| crystal | symmetry | method | volume [Å³/atom] | experimental value |
|---|---|---|---|---|
| HgAl2S4 | I-4 | DFT-r2SCAN | 22.8 | volume 22.07 Å³/atom (diffraction) |
| Rh3Cd2Ge | Cmmm | DFT-r2SCAN | 15.4 | - |
| K2NiF4-type rubidium tetrafluorozincate | - | r²SCANh | 16.6 | - |
| CsCuZrBr6 | P1 | r²SCAN+rVV10 | 31.5 | - |
| HgInGaS4 | I-4, tetragonal | DFT-r2SCAN | 24.2 | - |
| Cs2Pt3CdTl4 | P6/mmm, hexagonal | DFT-r2SCAN | 39.4 | - |
| ErZrRu2 | Fm-3m, cubic | DFT-r2SCAN | 17.9 | - |
| BaSr2SiO5 | I4/mcm | DFT-r2SCAN | 14.9 | - |
| Pb(HF2)F | P21/m, monoclinic | r²SCAN+rVV10 | 14.0 | - |
| LaHfN2 | R-3m | DFT-r2SCAN | 14.3 | - |
| Ba2ScAlPo5 | Cmc21, orthorhombic | DFT-r2SCAN | 37.7 | - |
| Th2COF2 | P2/m, monoclinic | r²SCAN+rVV10 | 15.9 | - |